crystal, space group, system, functional, volume [Å³ per atom], observed
Na2Li2SnO4, C2/m, -, GGA-PBEsol, 11.9, -
ordered In0.8Ga0.2P0.6Sb0.4, R3m, at 8 GPa, MACE-MPA-0 (machine-learned potential), 25.8, -
fluorite-type AuIn2, -, uniaxially strained by -0.75% along [110], GGA-PBEsol, 23.3, unstrained AuIn2 (Fm-3m): volume = 22.91 Å³/atom (diffraction)
ScPdGa, Cmcm, -, DFT-LDA, 16.4, -
K2SrMgBi2, P-4m2, -, r2SCAN meta-GGA, 39.5, -
LiTaIrAl, F-43m, under biaxial strain of +3% in the (001) plane, r²SCAN+D3(BJ), 14.6, -
ordered SrCuGe0.5Si0.5, P4mm, -, DFT-LDA, 20.8, -
ScLa2, I4/mmm, -, r2SCAN meta-GGA, 32.9, -
ZnN2, C2/m, -, PBEsol+U, 13.3, -
Si3CGe2, I-4m2, uniaxially strained by -2.4% along [110], BLYP, 18.2, -
Nb4Cu, C2/m, -, MACE-MPA-0 (machine-learned potential), 17.2, -
ordered Rb0.5K0.5Cl, R-3m, -, HSE06 hybrid DFT, 34.4, -
TlPSSe2, Immm, -, r2SCAN meta-GGA, 27.8, -
Ti2TaIn, P4/mmm, -, GGA-PBEsol, 17.8, -
ordered ReSTe0.75Se0.25, R3m, under biaxial strain of +0.5% in the (0001) plane, r2SCAN meta-GGA, 21.2, -
TiCuZn, P63/mmc, -, TM, 13.7, -
ordered Mg0.4Cd0.6S0.8Se0.2, R3m, under biaxial strain of +0.75% in the (10-10) plane, GGA-PBEsol, 24.7, -
ordered Mg0.25Cd0.25Hg0.5Te, P-42m, -, vdW-DF3-opt2, 35.2, -
Zr2AgCd, P4/mmm, -, AM05, 19.7, -
ordered ScTe0.5S0.5, R3m, under biaxial strain of -2% in the (11-20) plane, GGA-PBEsol, 19.8, -
ordered In0.2Al0.8Sb, Imm2, -, GGA-PBEsol, 30.2, -
CoNiW2Sb4, P-3m1, -, r2SCAN meta-GGA, 18.5, -
Ta2VMo3, P4/mmm, -, r²SCAN-L, 16.1, -
IrRhCdPb, F-43m, -, LDA+SOC, 16.6, -